| compound | space group | system | method | remark | result | experimental value |
|---|---|---|---|---|---|---|
| cubic SrTiO3 | - | (001) biaxial strain, ε = -2% | LDA | - | energy relative to the unstrained structure 13.67 meV/atom; ⟨σ∥⟩ (tension positive) -9.572 GPa | - |
| rhombohedral ordered Cd0.5Zn0.5S0.5Se0.5 | R3m | - | HSE06 | - | calculated Eg^dir 2.383 eV | Cd0.5Zn0.5S0.5Se0.5 (wurtzite, P63mc): band gap 2.45 eV (film, 300 K, optical transmission) |
| orthorhombic tungsten manganese boride (W3Mn3B4) | Amm2 | +3% [001] uniaxial strain | MACE-MPA-0 (machine-learned potential) | - | energy relative to the unstrained structure 7.790 meV/atom; stress along the uniaxial loading direction (positive for tension) 8.217 GPa | - |
| rhombohedral Ni4AuCuSn2 intermetallic | R-3m | - | PW91 | doubtful: it includes the strain energy of another functional's geometry | formation energy from the elements -0.1 eV atom⁻¹ | - |
| MgCNi3 | Pm-3m | at 12 GPa | PBEsol | - | calculated E_gap 0.0 eV | MgCNi3 (Pm-3m) at ambient pressure: band gap 0 eV (a metal, no gap) |
| Cu2TlS2 | I4/mmm | - | PBEsol | - | (ρλ)_c 45.38 10⁻¹⁶ Ω m² | - |
| hexagonal ordered AlSe0.5S0.5 | P63mc | - | PET-MAD-S 1.6+D3(BJ) (machine-learned potential) | - | formation energy from the elements -0.9 eV atom⁻¹ | - |
| alpha-BiB3O6 | - | -0.8% [001] uniaxial strain | PBEsol | - | static εr 8 | unstrained BiB3O6 (α, C2): static permittivity 13.8 (single crystal, 298 K, component eps33, constant stress) |
| GdN | Fm-3m | - | SevenNet-l3i5 (machine-learned potential) | without LO-TO splitting | top zone-centre optical mode 203 cm⁻¹ | - |
| cubic Mn4Ni3Pd intermetallic | Im-3m | pressurized to 12 GPa | r²SCAN | - | DOS within ~0.4 eV of EF 0.542 states/eV per atom; spin polarization near EF 1.45 %; highest spin moment of any atom 3.653 μ_B | - |
| orthorhombic ordered Sr0.5Ca0.5ZrO3 | Imm2 | - | LDA | without LO-TO splitting | top zone-centre optical mode 800 cm⁻¹ | - |
| MgZnPI | P3m1 | - | AM05 | - | volume 28 A^3/atom | - |
| GeBi2Te4 | - | 2D form | HSE06@PBE | - | calculated E_gap 0.7 eV | - |
| trigonal potassium palladium carbide (K2PdC2) | P-3m1 | constrained to the Rb2PdC2 lattice | PBEsol | without LO-TO splitting | top zone-centre optical mode 1824 cm⁻¹ | unstrained K2PdC2 (P-3m1): highest zone-centre phonon 1850 cm⁻¹ (powder, Raman) |
| cubic niobium zirconium nitride (Nb3ZrN4) | Pm-3m | - | revPBE | doubtful: it includes the strain energy of another functional's geometry | formation energy from the elements -1.0 eV atom⁻¹ | - |
| α-HgI2 | - | - | LDA | - | compression modulus 18 GPa | bulk modulus 15.08 GPa (tetragonal, 293 K, adiabatic, Hill average from single-crystal constants, ultrasonic pulse) |